DFT results

According to MACE-MPA-0+D3(BJ) (machine-learned potential), Al$_{4}$BrClI$_{2}$Te$_{4}$ (space group #1) has a mean atomic volume of 34 Å³ per atom. At the SevenNet-l3i5 (machine-learned potential) level, Al$_{4}$Cr (space group #87) (remark: doubtful: it relaxed to a cell whose proportions differ from the given one's by over 8%) shows a mean atomic volume of 15 Å³ per atom. According to GGA-PBEsol, Pb$_{3}$Se$_{2}$Te (space group #10) has a mean atomic volume of 30 Å³ per atom. According to r²SCAN, Rh$_{2}$RuZr (space group #123) has a mean atomic volume of 15 Å³ per atom. At the r2SCAN+D3(BJ)-ATM level, FFrO$_{2}$Se (space group #11) shows a mean atomic volume of 24 Å³ per atom. According to rVV10, Bi$_{2}$GeSe$_{4}$ (space group #166) has a mean atomic volume of 28 Å³ per atom. At the MACE-MPA-0 (machine-learned potential) level, IrMn$_{3}$ (space group #225) shows a mean atomic volume of 13 Å³ per atom. At the SevenNet-l3i5 (machine-learned potential) level, BeMgSe$_{2}$ (space group #156) shows a mean atomic volume of 22 Å³ per atom. According to r²SCAN, NaLiRu2O4 (space group Fdd2) has a mean atomic volume of 9 Å³ per atom. At the MACE-MPA-0 (machine-learned potential) level, CaVCrB6 (space group Imm2) shows a mean atomic volume of 9 Å³ per atom. At the GGA-PBEsol level, AgAlHg$_{2}$Te$_{4}$ (space group #121) shows a mean atomic volume of 32 Å³ per atom. According to PET-MAD-S 1.6 (machine-learned potential), AgCl$_{6}$Fr$_{2}$Sc (space group #225) has a mean atomic volume of 29 Å³ per atom. According to PET-OMAD-S (machine-learned potential), Be2Cd2SnPb3As8 (space group C2) has a mean atomic volume of 26 Å³ per atom. According to HSE06, orthorhombic W2Ru4IrPt (space group Amm2) has a mean atomic volume of 14 Å³ per atom. Measurements on CaO3Ti (I4/mcm) find a volume of 11.76 Å³/atom (298 K, diffraction). According to HSE06, tetragonal CaO$_{3}$Ti has a mean atomic volume of 11 Å³ per atom. At the r²SCAN level, GeSi$_{3}$ (space group #122) shows a mean atomic volume of 21 Å³ per atom.